Q: What does HSE06 give for SiC (P3m1) (-1.5% biaxial strain in the (11-20) plane)?
A: The mean atomic volume is 10.0 Å³ per atom.
Experiment gives unstrained SiC (51-layer polytype, R3m) a volume of 10.34 Å³/atom (diffraction).